Computed values

CrMg₆ (#225) by PBEsol (remark: not the ground state) -> mean atomic volume 22.7 Å3/atom
AlIn₂P₂Sb (#164) by r²SCAN -> mean atomic volume 21.5 Å3/atom
BaBi₂Nb₂O₉ (#139) by rev-vdW-DF2 -> mean atomic volume 13.7 Å3/atom
AlB2-type CrB2 (P6/mmm), +0.5% uniaxial strain along [0001] by rVV10 -> mean atomic volume 7.7 Å3/atom [experiment: unstrained CrB2 (P6/mmm): volume = 7.82 Å³/atom (diffraction)]
rhombohedral Bi₂Se₃ (#166), -1.5% uniaxial strain along [1-100] by GFN1-xTB (tight binding) -> mean atomic volume 25.6 Å3/atom [experiment: unstrained Bi2Se3 (R-3m): volume = 28.38 Å³/atom (diffraction)]
Cu₂HgS₄Si (#121) by OFR2 -> mean atomic volume 19.0 Å3/atom
Ru₂V₃ (#123), +1% biaxial strain in the (110) plane by SevenNet-0 (machine-learned potential) -> mean atomic volume 13.7 Å3/atom
Rh (Fm-3m), +1.2% uniaxial strain along [111] by HSE06 -> mean atomic volume 13.6 Å3/atom [experiment: unstrained Rh (Fm-3m): volume = 13.75 Å³/atom (diffraction)]
AsP₃Pd₂Sr (#44), +0.8% biaxial strain in the (010) plane by PBEsol -> mean atomic volume 20.0 Å3/atom
Au4In3Sn3 (P2/c) by PET-OMat-S (machine-learned potential) -> mean atomic volume 24.9 Å3/atom
Ag₄PtSc₅ (#123) by PBEsol -> mean atomic volume 18.9 Å3/atom
Al₆CoCu₃Ni₂ (#6), +3% biaxial strain in the (001) plane by r²SCAN (remark: doubtful) -> mean atomic volume 12.6 Å3/atom
H₆LiNa₂V (#225) by PET-OMat-S (machine-learned potential) -> mean atomic volume 10.4 Å3/atom
HgS₃TeZn₃ (#160) by r²SCAN -> mean atomic volume 23.0 Å3/atom
ordered Hg₀.₂₅Mg₀.₇₅S (#160) by PET-OMat-S (machine-learned potential) -> mean atomic volume 24.0 Å3/atom
Mg5S3Se2 (Cm) by SevenNet-0 (machine-learned potential) -> mean atomic volume 24.6 Å3/atom
Ta₄Ti₅ (#139) by r²SCAN -> mean atomic volume 17.6 Å3/atom
NaS₂V (#160), -1% uniaxial strain along [11-20] by SevenNet-0 (machine-learned potential) (remark: not the ground state) -> mean atomic volume 18.3 Å3/atom [experiment: unstrained NaS2V (R3m): volume = 16.98 Å³/atom (diffraction)]
Rb2KAg3Sb2 (R-3m), -1% biaxial strain in the (10-10) plane by r²SCAN -> mean atomic volume 33.1 Å3/atom
C₇H₄Cl₂O (#4) by SevenNet-l3i5+D3(BJ) (machine-learned potential) (remark: doubtful: it relaxed to a cell whose proportions differ from the given one's by over 8%) -> mean atomic volume 12.8 Å3/atom [experiment: volume = 12.56 Å³/atom (120 K, diffraction)]
AuCo₈Hf₃ (#160) by r²SCAN -> mean atomic volume 13.4 Å3/atom
YbSbO4 (I41/amd) by PET-OMat-S (machine-learned potential) -> mean atomic volume 14.5 Å3/atom
S₃SeVW (#156), at 6 GPa by rVV10 -> mean atomic volume 17.3 Å3/atom
Nb4Ag3 (P6/mmm) by LDA -> mean atomic volume 16.9 Å3/atom
4Hb-Se₂Ta, -1.2% biaxial strain in the (10-10) plane by rev-vdW-DF2 -> mean atomic volume 21.3 Å3/atom [experiment: unstrained Se2Ta (P63/mmc): volume = 21.67 Å³/atom (diffraction)]
CsKSe₄Tl₂ (#97), I422 order with 100% unlike pairs by r²SCAN -> mean atomic volume 32.5 Å3/atom
F₄Nb₃O₈V (#25) by PBEsol -> mean atomic volume 14.5 Å3/atom
CsCl-type SSr, at 3 GPa by HSE06 -> mean atomic volume 23.1 Å3/atom [experiment: SSr (Fm-3m) at ambient pressure: volume = 27.14 Å³/atom (diffraction)]
As₂Co₂Lu (#139) by WC -> mean atomic volume 15.0 Å3/atom
Mg2In4AlZnSn4 (I222) by PET-MAD-S 1.6 (machine-learned potential) -> mean atomic volume 24.6 Å3/atom
Cl₅Cs₂NaNbO (#107) by SevenNet-0 (machine-learned potential) -> mean atomic volume 28.6 Å3/atom
BaGa2B2O7 (R32) by PBEsol -> mean atomic volume 15.6 Å3/atom [experiment: BaGa2B2O7 (Cmcm): volume = 12.36 Å³/atom (diffraction)]